Computed values

[PBE] ZrGeO4 in I-4m2: V/N = 13.0 Å3/atom; vs measured: ZrGeO4 (I41/a): volume = 10.41 Å³/atom (diffraction)